rhombohedral Be3 S2 Te2 Zn1 (11-20) [R3m], 9.6 Å thick by r²SCAN -> ionization energy 5.6 eV
MoTe2, sheet by GGA-PBEsol -> ionization energy 5.0 eV
SnO2 [P3221], (0001) surface, 8.5 Å film by LDA -> ionization energy 7.7 eV; vs experimental value: SnO2 (P42/mnm): ionisation energy = 8.6 eV
monoclinic Hf2 S3 Se1 [Cm], 2D sheet, 3 layers thick by PBEsol+D3(BJ) -> ionization energy 5.8 eV
rhombohedral chromium trifluoride (10-10) [R-3c], 4.3 Å thick by r²SCAN -> ionization energy 8.1 eV
orthorhombic Hg3 Mg1 Te5 Zn1 (100) [Imm2], 4.5 Å thick by optB88-vdW -> ionization energy 5.4 eV
orthorhombic Ge2 O8 Si1 Zr1 (010) [Cmmm], 9.6 Å thick by SCAN -> ionization energy 7.2 eV
titania, (101) thin film, around 10 angstroms thick, outermost oxygen swapped out for sulfur by LDA -> ionization energy 7.3 eV
Li2ScInO4 [I-4m2], (100) surface, 8.5 Å film by HSE06 -> ionization energy 6.1 eV
InAgTe2 [P-421m], (100) surface, 11.0 Å film by GGA-PBEsol -> ionization energy 5.1 eV
gallium(II) sulfide, 2D sheet by GGA-PBEsol -> ionization energy 6.3 eV
hexagonal Ba1 Bi1 Li1 (11-20) [P-6m2], 9.7 Å thick by GGA-PBE -> ionization energy 2.8 eV
3C-silicon carbide (110), 13.9 Å thick hydrogen-passivated film by GGA-PBE -> ionization energy 5.1 eV
hafnium nitride chloride, 2D sheet by r²SCAN -> ionization energy 7.0 eV
tetragonal Pb5 Se1 Te4 (110) [I4/mmm], 9.6 Å thick by GGA-PBE -> ionization energy 4.2 eV
Ge1 I8 Pb3, 2D sheet by GGA-PBE -> ionization energy 6.3 eV
MgZn4S5 [R3m], (11-20) surface, 5.8 Å film by GGA-PBE -> ionization energy 6.1 eV
B3 aluminium phosphide (110), 5.8 Å thick by HSE06 -> ionization energy 6.1 eV
monoclinic Al1 Ga1 In1 N3 (001) [P2_1], 9.8 Å thick by PBE0@PBE -> ionization energy 7.3 eV
tetragonal Ba2 Te3 (110) [I4_1md], 7.0 Å thick by WC -> ionization energy 4.0 eV
monoclinic bismuth antimonide (010) [P2_1/m], 11.2 Å thick by GGA-PBE -> ionization energy 4.5 eV
2H-SnS2 [P-3m1], sheet, 3 layers by rev-vdW-DF2 -> ionization energy 6.8 eV; vs experimental value: SnS2 (P-3m1): ionisation energy = 6.44 eV (single crystal, 300 K, slight surface contamination, possible band bending, XPS)
rhombohedral Bi1 Sb1 Sn1 Te4 [R3m], 2D sheet, number of layers: 1 by HSE06 (remark: doubtful) -> ionization energy 5.1 eV
Ge2Sc2SeTe4 [Cm], (010) surface, 11.5 Å film by HSE06 -> ionization energy 5.3 eV
zirconium oxide, (010) thin film, around 10 angstroms thick, outermost oxygen swapped out for sulfur by GGA-PBE -> ionization energy 6.9 eV
rhombohedral titanium tribromide [R-3], 2D sheet, number of layers: 1 by r²SCAN (remark: doubtful: the cells may be in different spin or electronic states, so their differences needn't come from the stated change) -> ionization energy 5.5 eV
trigonal In2 P1 Sb1 (11-20) [P3m1], 6.7 Å thick by r²SCAN -> ionization energy 5.2 eV
wurtzite gallium antimonide (10-10), 7.5 Å thick by GGA-PBEsol -> ionization energy 4.6 eV; vs experimental value: GaSb (F-43m): ionisation energy = 4.91 eV
orthorhombic antimony(III) selenide, 2D sheet, 2 layers thick by LDA -> ionization energy 5.4 eV; vs experimental value: Sb2Se3 (orthorhombic, Pbnm setting, Pnma): ionisation energy = 5.13 eV ((100) face, XPS valence band edge and secondary electron cut-off)
rhombohedral Al1 La2 O6 Sc1 (11-20) [R-3], 5.6 Å thick by GGA-PBEsol -> ionization energy 5.9 eV
rhombohedral Br1 I1 Pb1 [R3m], 2D sheet, 2 layers thick by HSE06@PBE (remark: doubtful) -> ionization energy 6.9 eV
monoclinic HZO (100) [P2_1], 10.1 Å thick by HSE06@PBE -> ionization energy 8.2 eV